r2SCAN+D4 predicts that CrCl2 [Pnnm] has a site-resolved spin magnetic moment of Cr of 3.40 Bohr magnetons. Measurements on it find an ordered moment of 3.86 μB (distorted rutile, for Cr). revPBE predicts that CrCuO2 [R-3m] has a site-resolved spin magnetic moment of Cr of 2.38 Bohr magnetons. Experiment gives it an ordered moment of 2.8 μB (single crystal, for Cr, 5 K, neutron diffraction). rev-vdW-DF2 predicts that AlB2-type B2Cr has a site-resolved spin magnetic moment of Cr of 1.14 Bohr magnetons. As measured, it has an ordered moment of 0.5 μB (hexagonal C32 (AlB2-type), single crystal, for Cr, neutron scattering). revPBE gives Cr3Ir [Pm-3n] a site-resolved spin magnetic moment of Cr of 1.23 Bohr magnetons. vdW-DF-cx predicts that Cr2O4Si [Fddd] has a site-resolved spin magnetic moment of Cr of 2.61 Bohr magnetons. HSE06+D3 gives magnesiochromite (Cr2MgO4) a site-resolved spin magnetic moment of Cr of 2.44 Bohr magnetons. Experiment gives Cr2MgO4 (Fd-3m) an ordered moment of 2.2 μB (spinel, for Cr). r2SCAN+D3 gives Cr2O12S3 [R-3] (remark: D3 may have made this false) a site-resolved spin magnetic moment of Cr of 2.44 Bohr magnetons. MS2 predicts that Cr5B3 [I4/mcm] has a site-resolved spin magnetic moment of Cr of 0.00 Bohr magnetons.